{"compound": "rhombohedral RbK2ScBr6", "space_group": "R3", "method": "MACE-MPA-0 (machine-learned potential)", "remark": "without LO-TO splitting", "highest zone-center phonon frequency [cm-1]": 202}
{"compound": "AgYPd2", "space_group": "P4/mmm", "method": "DFT (PBEsol)", "remark": "without LO-TO splitting", "highest zone-center phonon frequency [cm-1]": 194}
{"compound": "trigonal Ti6P", "space_group": "P-31m", "method": "r2SCAN meta-GGA", "remark": "without LO-TO splitting", "highest zone-center phonon frequency [cm-1]": 471}
{"compound": "cubic TiOsCoGa", "space_group": "F-43m", "method": "DFT (PBEsol)", "remark": "without LO-TO splitting", "highest zone-center phonon frequency [cm-1]": 262}
{"compound": "Al3BN3P", "space_group": "P3m1", "system": "on the lattice of Ga3BN3P", "method": "PET-OMat-S (machine-learned potential)", "remark": "without LO-TO splitting", "highest zone-center phonon frequency [cm-1]": 831}
{"compound": "Hf4CoAg", "space_group": "P4/mmm", "method": "DFT (PBEsol)", "remark": "without LO-TO splitting", "highest zone-center phonon frequency [cm-1]": 178}
{"compound": "rhombohedral ordered HgS0.2Se0.2Te0.6", "space_group": "R3m", "system": "+2% strain along the [0001] axis, no transverse cell relaxation", "method": "Stillinger-Weber (force field)", "remark": "without LO-TO splitting", "highest zone-center phonon frequency [cm-1]": 314}
{"compound": "tetragonal ordered ZnSn0.5Ge0.5P2", "space_group": "I-4", "system": "+1.2% [100]/[001] shear strain", "method": "DFT (PBEsol)", "remark": "without LO-TO splitting", "highest zone-center phonon frequency [cm-1]": 367}
{"compound": "tetragonal Ta4AlW5", "space_group": "P4/mmm", "method": "PET-OMAD-S (machine-learned potential)", "remark": "without LO-TO splitting", "highest zone-center phonon frequency [cm-1]": 340}
{"compound": "CaSn2As", "space_group": "P4/mmm", "system": "on the lattice of CaSn2Sb", "method": "MACE-MPA-0 (machine-learned potential)", "remark": "without LO-TO splitting", "highest zone-center phonon frequency [cm-1]": 126}
{"compound": "ScY4N5", "space_group": "I4/m", "method": "DFT (PBEsol)", "remark": "without LO-TO splitting", "highest zone-center phonon frequency [cm-1]": 503}
{"compound": "AgGeBi", "space_group": "P3m1", "system": "on the lattice of AuGeBi", "method": "HSE06 hybrid DFT", "remark": "without LO-TO splitting", "highest zone-center phonon frequency [cm-1]": 129}
{"compound": "wurtzite CdTe", "space_group": "P63mc", "method": "HSE06 hybrid DFT", "remark": "without LO-TO splitting", "highest zone-center phonon frequency [cm-1]": 141, "observed": "CdTe (F-43m): highest zone-centre phonon 141 cm⁻¹ (Raman scattering)"}
{"compound": "B19 TiPt", "space_group": "Pmma", "system": "+2.25% [100]/[010] shear strain", "method": "BEEF-vdW", "remark": "without LO-TO splitting", "highest zone-center phonon frequency [cm-1]": 243}
{"compound": "Ag2GaBSSe3", "space_group": "P1", "system": "+2% biaxial strain in the (001) plane, other dimensions held", "method": "r2SCAN meta-GGA", "remark": "without LO-TO splitting", "highest zone-center phonon frequency [cm-1]": 574}
{"compound": "cubic SrLa2Se4", "space_group": "Fd-3m", "method": "r2SCAN meta-GGA", "remark": "without LO-TO splitting", "highest zone-center phonon frequency [cm-1]": 183}